First-principles data

optPBE-vdW predicts that trigonal Au2Ba3P4Zn2 (P-3m1) (-1% biaxial strain parallel to (0001)) has a volume per atom of 24.7 Å^3/atom.

rVV10 gives fcc Rn (remark: doubtful: two programs disagree under rVV10) a volume per atom of 58.8 Å^3/atom.

MACE-MPA-0+D3(BJ) (machine-learned potential) predicts that hexagonal ordered W0.25Mo0.75Se2 (P-6m2) (-1% biaxial strain parallel to (0001)) has a volume per atom of 20.1 Å^3/atom.

PET-MAD-S 1.6 (machine-learned potential) gives SrAu5Zn (I-4m2) (at 5 GPa) a volume per atom of 18.8 Å^3/atom.

rev-vdW-DF2 gives Ge3S2Te4 (P3m1) (at 3 GPa) a volume per atom of 23.2 Å^3/atom.

SevenNet-0+D3(BJ) (machine-learned potential) predicts that monoclinic C5H10N2S2 (C2/c) (remark: doubtful: it relaxed to a cell whose proportions differ from the given one's by over 8%) has a volume per atom of 8.3 Å^3/atom. In the lab, it shows a volume of 9.10 Å³/atom (120 K, diffraction).

DFT-PBEsol predicts that WFe2Ni (P4/mmm) (+1.6% biaxial strain in the (001) plane) has a volume per atom of 11.6 Å^3/atom.

r2SCAN-L gives L10 manganese aluminum a volume per atom of 13.1 Å^3/atom.

DFT-r2SCAN predicts that cubic Ag7Rh (Fm-3m) has a volume per atom of 16.7 Å^3/atom.

PET-OMat-S (machine-learned potential) predicts that orthorhombic CoMoSi (Pnma) has a volume per atom of 12.6 Å^3/atom.

DFT-r2SCAN gives orthorhombic PbSbSc2 (Cmcm) a volume per atom of 25.4 Å^3/atom.

DFT-r2SCAN predicts that CsCl-type rhodium aluminide (-2% biaxial strain parallel to (110)) has a volume per atom of 12.9 Å^3/atom.

DFT-PBEsol gives cubic BaO3V (Pm-3m) (remark: doubtful) a volume per atom of 12.0 Å^3/atom.

DFT-PBEsol gives orthorhombic Nb5NiPtTi (Pmm2) (-1.5% biaxial strain parallel to (100)) a volume per atom of 15.9 Å^3/atom.

DFT-PBEsol gives trigonal AlAs2B (P3m1) a volume per atom of 18.0 Å^3/atom.

HSE06+D3 gives trigonal Ga2In4SSe5 (P3m1) (+1.2% strain applied along the [1-100] axis) a volume per atom of 27.8 Å^3/atom.